DFT results

Within DFT-HSE06, a neutral copper vacancy (V_Cu) (5-fold site) in LiCuO (#12) (calculated in a cell of 24 atoms) is found to have a calculated width of the largest electronic gap close to EF of 1.940 eV, a calculated E_LUMO − E_HOMO of 0.000 eV, a net spin magnetic moment per cell of 0.999 μB and a maximum local spin moment of 0.243 μB.
Within DFT-PBEsol, a carbon-on-phosphorus substitution (C_P) in AlGa₃P₄ (#111) (biaxial ε∥ = +2.4% on (001), doping level 1/16) is found to have a calculated width of the largest electronic gap close to EF of 0.956 eV and a calculated E_LUMO − E_HOMO of 0.000 eV.
Al₅P₂As₂Sb (#44) was studied in DFT-r2SCAN, where its calculated width of the largest electronic gap close to EF equals 1.220 eV and its calculated E_LUMO − E_HOMO equals 1.220 eV.
Within DFT-PBE, a gold-on-magnesium substitution (Au_Mg) in MgZn₃O₄ (#156) (site fraction 1/4) is found to have a calculated width of the largest electronic gap close to EF of 0.430 eV and a calculated E_LUMO − E_HOMO of 0.000 eV. As measured, Mg0.25Zn0.75O (alloy, wurtzite, P63mc) has a band gap of 3.8 eV (film, 300 K, optical absorption).